Calculated properties

| Crystal | Symmetry | System | Method | Remark | Result | observed |
|---|---|---|---|---|---|---|
| hexagonal NbSiC2 | P6_3mc, #186 | - | DFT-PBEsol | - | electronic density of states near the Fermi level (within about 0.4 eV) 0.380 states/eV per atom | - |
| hexagonal MnB2 (manganese diboride) | P6/mmm, #191 | - | DFT-PBE | not the ground state | electronic density of states near the Fermi level (within about 0.4 eV) 0.370 states/eV per atom; spin polarization near E_F 0.20 %; max. atomic spin moment m_s 1.816 μ_B | ordered moment = 2.6 μB (powder, for Mn, neutron diffraction) |
| tetragonal Ti2TaAl5 | P4/mmm, #123 | - | DFT-PBE | - | electronic density of states near the Fermi level (within about 0.4 eV) 0.504 states/eV per atom | - |
| monoclinic HfTi3N4 | C2/m, #12 | - | r2SCAN+rVV10 | - | electronic density of states near the Fermi level (within about 0.4 eV) 0.388 states/eV per atom | - |
| SrZn2Sb2 | P-3m1 | neutral Sr vacancy, 30-atom cell | DFT-r2SCAN | - | electronic density of states near the Fermi level (within about 0.4 eV) 0.210 states/eV per atom | - |
| tetragonal TiMoAg2Al4 | P4/mmm, #123 | - | optB88-vdW | - | electronic density of states near the Fermi level (within about 0.4 eV) 0.641 states/eV per atom; spin polarization near E_F 9.51 %; max. atomic spin moment m_s 0.942 μ_B | - |
| MgHg2N2 | P-3m1 | neutral Hg vacancy, 35-atom cell | DFT-PBE | - | electronic density of states near the Fermi level (within about 0.4 eV) 0.505 states/eV per atom | - |
| rocksalt germanium carbide | Fm-3m, #225 | - | DFT-r2SCAN | - | electronic density of states near the Fermi level (within about 0.4 eV) 0.326 states/eV per atom | - |